Simulation summary

PdPtGe in Pm (+1.6% biaxial strain in the (010) plane) was studied in DFT (PBE), where its volume per atom equals 16 A^3/atom.

ZrHfSi2 in Pmmm was studied in MACE-MPA-0 (machine-learned potential), where its volume per atom equals 18 A^3/atom.

SrCaVO₄ in I4mm was studied in DFT (PBEsol), where its volume per atom equals 12 A^3/atom.

HfTiSi2 in P21/m (-2.4% uniaxial strain along [100]) was studied in DFT (PBE), where its volume per atom equals 16 A^3/atom.

Within DFT (PBE), MgCd₂S₃ in P6₃mc is found to have a volume per atom of 25 A^3/atom.

SnSiC₂ in P3m1 (P3m1 ordering, 38% unlike pairs) was studied in DFT (PBEsol), where its volume per atom equals 13 A^3/atom.

MnBi₂Te₄ in R-3m (-3% [11-20] uniaxial strain) was studied in PBE+D3(BJ), where its volume per atom equals 30 A^3/atom. Experimentally, unstrained MnBi2Te4 (R-3m) has a volume of 31.69 Å³/atom (diffraction).

Within revPBE, CdZnS2 in P3m1 is found to have a volume per atom of 24 A^3/atom.

SnGeSi₅C₅ in Cm (-2% isotropic strain within the (001) plane) was studied in PET-MAD-S 1.6 (machine-learned potential), where its volume per atom equals 17 A^3/atom.

PtPdTe2S2 in Pm (+0.8% biaxial strain in the (001) plane) was studied in rev-vdW-DF2, where its volume per atom equals 21 A^3/atom.

Within r2SCAN+D3(BJ)-ATM, ruthenium diselenide (RuSe₂) in P6₃/mmc is found to have a volume per atom of 20 A^3/atom. Experiment gives RuSe2 (Pa-3) a volume of 17.42 Å³/atom (diffraction).

PbSnTe₂ in P4/mmm (+0.75% [100] uniaxial strain) was studied in PET-MAD-S 1.6 (machine-learned potential), where its volume per atom equals 34 A^3/atom.

Within DFT-LDA, MnFe in Pm-3m is found to have a volume per atom of 10 A^3/atom.

Within rigid-ion Morse (force field), karrooite (magnesium dititanate) is found to have a volume per atom of 12 A^3/atom. Experimentally, MgTi2O5 (Cmcm) has a volume of 11.37 Å³/atom (diffraction).

Within r2SCAN meta-GGA, BaCaHf₂O₆ in P4/mmm is found to have a volume per atom of 14 A^3/atom.

cubic lead titanate (Pmmm initial structure) was studied in DFT-LDA, where its volume per atom equals 12 A^3/atom. In the lab, PbTiO3 (P4mm) shows a volume of 12.66 Å³/atom (90 K, diffraction).